First-principles data

Formula & Space group & System & experiment & Method & Remark & Result \\
\hline
MoSi2-type Cr₂Al & - & - & ordered moment = 0.9 μB (for Cr, neutron diffraction) & DFT-PBE & - & highest magnetic moment on any atom 1.19 μ_B; μ_0M_s 0.00 T; absolute value of the spin polarization at E_F 0.0 %; energy advantage of parallel spin alignment over the best alternative arrangement -29 meV per magnetic atom \\
hexagonal Gd₂MoRu₃ & P6₃/mmc & - & - & DFT-r2SCAN & - & average volume per atom 18.3 Å³ per atom \\
LiLuO2 & P21/c & compare: structure & - & RPBE & - & volume calculated with the RPBE functional 11.09 Å³ per atom; ΔE_f (RPBE) -2.685 eV per atom \\
rhombohedral FeInF₆ & R3̄ & - & - & r2SCAN+U & - & average volume per atom 13.6 Å³ per atom \\
rhombohedral PbNi₃O₆ & R3 & - & - & r2SCAN+U & - & magnetization M 0.00 Bohr magnetons per atom \\
hexagonal KTiBr₃ & P6₃/mmc & - & - & r2SCAN+rVV10 & - & highest magnetic moment on any atom 1.42 μ_B; μ_0M_s 0.00 T \\
tetragonal CeMnGe & P4/nmm & - & - & DFT-PBE & - & magnetization M 0.00 Bohr magnetons per atom \\
hexagonal CsRuO₃ & P6̄m2 & - & - & r2SCAN+rVV10 & - & formation energy from the elements -1.44 eV per atom \\
trigonal KBaLaI₆ & P312 & - & - & DFT-HSE06 & - & calculated E_g^dir 4.51 eV \\
tetragonal ordered Mg₀.₂₅Zn₀.₇₅Te & I4̄2m & - & - & an optimally tuned hybrid (PBE-based) & - & tuned percentage of short-range HF exchange 36.1 %; spread Ω of the Wannier function used in the optimal tuning 3.39 Å² \\
rhombohedral Be₃Ti₅Ta₂N₉ & R3m & - & - & DFT-PBE & - & magnetization M 0.00 Bohr magnetons per atom \\
cubic ThFe₄P₁₂ & Im3̄ & - & volume = 13.96 Å³/atom (diffraction) & r2SCAN, at 300 K with vibrations & - & phonon-corrected volume V at 300 K from the r2SCAN meta-GGA 13.98 Å³ per atom \\
Hg4MnSe5 & R3m & - & - & r2SCAN+rVV10 & - & magnetization M 0.00 Bohr magnetons per atom \\
RbPd2P2 & I4/mmm & - & - & DFT-r2SCAN & - & calculated band gap E_g 0.00 eV \\
trigonal CdInS₂Cl & P3m1 & - & - & vdW-DF-cx & - & exfoliation energy per unit area 15.5 meV Å⁻²; electron affinity χ of an isolated single layer 5.51 eV \\
BaZn & Cmcm & - & - & DFT-r2SCAN & - & average volume per atom 37.7 Å³ per atom \\
trigonal VTcCl₆ & P3̄1m & - & - & r2SCAN+U+rVV10 & - & average volume per atom 23.8 Å³ per atom \\
AgInSe2 & Pna21 & - & AgInSe2 (chalcopyrite, I-42d): band gap = 1.24 eV (300 K) & r2SCAN+rVV10 & - & calculated band gap E_g 0.49 eV \\
tetragonal ThNI & P4/nmm & - & - & DFT-r2SCAN & - & calculated band gap E_g 3.14 eV \\
cubic KNiCrF₆ & F4̄3m & element: Ni & - & r2SCAN+U+V (U and V by linear response) & - & maximum local magnetic moment (r2SCAN+U+V) 2.45 μ_B \\
cubic CsKHg₂F₆ & Fm3̄m & - & - & DFT-r2SCAN & - & formation energy from the elements -2.16 eV per atom \\
tetragonal LiMg₂OsH₅ & I4mm & - & - & DFT-r2SCAN & - & formation energy from the elements -0.32 eV per atom \\
tetragonal Pb₃MnS₄ & P4/nmm & transition: Néel & - & r2SCAN fit to orders, mean field & - & MFA antiferromagnetic transition temperature T_N by energy-mapping analysis 1239 K \\
DyI3 & C2/m & - & - & DFT-HSE06 & 4f levels left out & calculated E_g^dir 3.49 eV \\
monoclinic Li₂HfO₃ & C2/c & - & - & DFT-HSE06 & - & calculated E_g^dir 6.11 eV \\
chalcopyrite CdSiAs2 & I-42d & - & - & DFT-PBE & - & average volume per atom 24.7 Å³ per atom \\
tetragonal La₉Rh₂Si₂P₇ & I4/mmm & - & - & DFT-r2SCAN & - & average volume per atom 26.1 Å³ per atom \\
tetragonal HfZr₂Al & P4/mmm & - & - & DFT-r2SCAN & - & calculated band gap E_g 0.00 eV \\
tetragonal Mn₂VF₆ & P4₂/mnm & - & - & DFT-r2SCAN & - & ρ 3.94 g/cc; energy relative to competing phases 2 meV atom⁻¹; atomization energy per atom 4.76 eV per atom \\
ilmenite-type KSbO₃ & - & - & - & DFT-HSE06 & - & B (HSE06) 73 GPa; modulus of rigidity from HSE06 36 GPa; E (HSE06) 93 GPa \\
cubic MnF₂ & Fd3̄m & - & MnF2 (rutile, P42/mnm): ordered moment = 5 μB (for Mn) & DFT-r2SCAN & - & highest magnetic moment on any atom 4.03 μ_B; μ_0M_s 0.00 T; energy advantage of parallel spin alignment over the best alternative arrangement -51 meV per magnetic atom \\
cubic KFePtF₆ & F4̄3m & - & - & r2SCAN linear response, Monte Carlo & - & Curie temperature from linear response 600 K \\